DFT results

Task: estimate the r²SCAN with spin-orbit coupling result for CuInSnSe4 (space group I-4).
Answer: Eg (r2SCAN+SOC) 0.57 eV
In experiments on CuInSnSe4 (tetragonal), the band gap is 0.71 eV.

Q: What does r²SCAN with spin-orbit coupling give for Pb₄AuRb₃H₂ (space group Cm, No. 8)?
A: The Eg (r2SCAN+SOC) is 0.51 eV.

Q: What does r²SCAN with spin-orbit coupling give for Lu₂CaSe₄ (space group P2/m, No. 10)?
A: The Eg (r2SCAN+SOC) is 1.33 eV.

Task: estimate the r²SCAN with spin-orbit coupling result for InLiPo₂ (space group I-42d, No. 122).
Answer: Eg (r2SCAN+SOC) 0.29 eV

Q: What does r²SCAN with spin-orbit coupling give for Rb2Pb2O3 (space group R-3m)?
A: The Eg (r2SCAN+SOC) is 1.37 eV.

Q: What does r²SCAN with spin-orbit coupling give for LaBaNaH₆ (space group P3, No. 143)?
A: The Eg (r2SCAN+SOC) is 2.91 eV.

Q: What does r²SCAN with spin-orbit coupling give for SbTeI (space group P3m1)?
A: The Eg (r2SCAN+SOC) is 0.59 eV.
When SbTeI (phase not stated) is measured, the optical gap is 1.25 eV (along c, E parallel to c).

Task: estimate the r²SCAN with spin-orbit coupling result for NaPbLaI3Br3 (space group P3).
Answer: Eg (r2SCAN+SOC) 2.39 eV

Task: estimate the r²SCAN with spin-orbit coupling result for K2PdI4 (space group P4/mmm).
Answer: Eg (r2SCAN+SOC) 0.97 eV

Q: What does r²SCAN with spin-orbit coupling give for vacancy-ordered double perovskite Cs2PtCl6 (space group Fm-3m)?
A: The Eg (r2SCAN+SOC) is 2.13 eV.
In the lab, it shows an optical gap of 2.16 eV (powder).

Task: estimate the r²SCAN with spin-orbit coupling result for Bi₂LaTe₂I₅ (space group Pm, No. 6).
Answer: Eg (r2SCAN+SOC) 0.38 eV

Task: estimate the r²SCAN with spin-orbit coupling result for TiPdBa₂O₆ (space group Fm-3m, No. 225).
Answer: Eg (r2SCAN+SOC) 0.90 eV

Task: estimate the r²SCAN with spin-orbit coupling result for Hg₂SO₄ (space group Pmma, No. 51).
Answer: Eg (r2SCAN+SOC) 2.03 eV

Task: estimate the r²SCAN with spin-orbit coupling result for NaSr2SbS4 (space group Cm).
Answer: Eg (r2SCAN+SOC) 1.53 eV

Q: What does r²SCAN with spin-orbit coupling give for InMgAgI₆ (space group R3, No. 146)?
A: The Eg (r2SCAN+SOC) is 1.55 eV.

Q: What does r²SCAN with spin-orbit coupling give for InHgTe₂Br (space group Pmn2₁, No. 31)?
A: The Eg (r2SCAN+SOC) is 0.98 eV.

Task: estimate the r²SCAN with spin-orbit coupling result for ZrTe2Br2 (space group C2/m).
Answer: Eg (r2SCAN+SOC) 0.34 eV

Task: estimate the r²SCAN with spin-orbit coupling result for CdBrF (space group Pnma, No. 62).
Answer: Eg (r2SCAN+SOC) 2.88 eV

Q: What does r²SCAN with spin-orbit coupling give for OsYNaH₆ (space group F-43m, No. 216)?
A: The Eg (r2SCAN+SOC) is 3.01 eV.

Task: estimate the r²SCAN with spin-orbit coupling result for PdAgCs₂I₅ (space group Pmm2, No. 25).
Answer: Eg (r2SCAN+SOC) 0.83 eV